{"formula": "ScCuOTe", "sg": "P4/nmm", "xc": "PET-OMAD-S (machine-learned potential)", "B0 [GPa]": 87}
{"formula": "AlB2-type VB2", "sg": "P6/mmm", "case": "+4.5% shear strain between [0001] and [1-100]", "xc": "r²SCAN", "minimum optical phonon frequency ω_min at the Γ point (imaginary modes negative) [1/cm]": 433.8}
{"formula": "Ca3In6BiSb2", "sg": "C2/m", "xc": "LDA", "DOS within ~0.4 eV of EF [states/eV per atom]": 0.416}
{"formula": "LaNiSi", "sg": "I4_1md", "xc": "LDA", "DOS within ~0.2 eV of EF [states/eV per atom]": 0.754}
{"formula": "Na3Ag2AuC6", "sg": "C2/m", "xc": "PBEsol", "enthalpy of formation [eV per atom]": 0.42}
{"formula": "Pd7In", "sg": "Fm-3m", "xc": "PBEsol", "polycrystalline shear modulus in the Voigt-Reuss-Hill approximation [GPa]": 54.90, "Young's modulus E in the Hill approximation [GPa]": 150.2, "c11 [GPa]": 230.2, "c12 [GPa]": 169.1, "c44 [GPa]": 81.29, "Hill-averaged Poisson ratio": 0.368}
{"formula": "LaScZn2", "sg": "P4/mmm", "xc": "PBEsol", "V/N [Å^3/atom]": 21.2}
{"formula": "Sc4Se4TeS", "sg": "C2/m", "xc": "DD-RSH-CAM", "theoretical electronic band gap [eV]": 1.61}
{"formula": "Rb2SnBrI3", "sg": "Immm", "xc": "PET-OMat-S (machine-learned potential)", "enthalpy of formation [eV per atom]": -1.26}
{"formula": "Ni10SiGe", "sg": "P-1", "xc": "HSE06", "theoretical electronic band gap [eV]": 0.00}
{"formula": "Fe5Al2", "sg": "R-3m", "xc": "PBEsol", "magnetic moment [μ_B/atom]": 1.43}
{"formula": "BeZnTe2", "sg": "R3m", "case": "-1.2% biaxial strain in the (0001) plane", "xc": "mBEEF", "theoretical electronic band gap [eV]": 2.06}
{"formula": "Pt2PdSn", "sg": "Pmmm", "case": "constrained to the Pt2PdAl lattice", "xc": "r²SCAN", "DOS within ~0.4 eV of EF [states/eV per atom]": 0.265}
{"formula": "AgHTe", "sg": "P2_1/m", "xc": "PBEsol", "mass per unit volume [g cm⁻³]": 6.752, "mean nearest-neighbour distance [Å]": 1.832, "lattice parameter a [Å]": 4.893, "lattice parameter b [Å]": 4.785, "c lattice constant [Å]": 4.980, "lattice angle β of the conventional cell [degrees]": 94.01}
{"formula": "2H-BaNiO3", "sg": "P6_3/mmc", "case": "(10-10)-plane biaxial strain: +0.75%", "xc": "TM", "theoretical minimum direct band gap [eV]": 1.527}
{"formula": "Fr2MoOBr5", "sg": "I4mm", "case": "on the lattice of Fr2MoOCl5", "xc": "HSE06", "maximum local spin moment [μB]": 0.477}
{"formula": "CaZr2Ru2", "sg": "I4/mmm", "xc": "HSE06", "DOS within ~0.2 eV of EF [states/eV per atom]": 0.462}
{"formula": "GaAl3N4", "sg": "R-3m", "xc": "r²SCAN", "V/N [Å^3/atom]": 8.5}
{"formula": "fluorite-type SrCl2", "xc": "PET-MAD-S 1.6+D3(BJ) (machine-learned potential)", "V/N [Å^3/atom]": 28.0, "observed": "volume = 28.23 Å³/atom (diffraction)"}
{"formula": "YNiB2", "sg": "Amm2", "xc": "LDA", "V/N [Å^3/atom]": 12.9}
{"formula": "Mg4ZnCd3Al4", "sg": "P-43m", "xc": "HSEsol", "theoretical electronic band gap [eV]": 0.00}
{"formula": "PuCl3", "sg": "P63/m", "xc": "sX-LDA", "magnetic moment [μ_B/atom]": 1.25}
{"formula": "CdI2-type GeI2", "case": "(0001)-plane biaxial strain: +1.5%", "xc": "rVV10", "minimum optical phonon frequency ω_min at the Γ point (imaginary modes negative) [1/cm]": 54.67}
{"formula": "ScGe2TaO6", "sg": "Amm2", "xc": "RS-DDH", "theoretical electronic band gap [eV]": 4.44}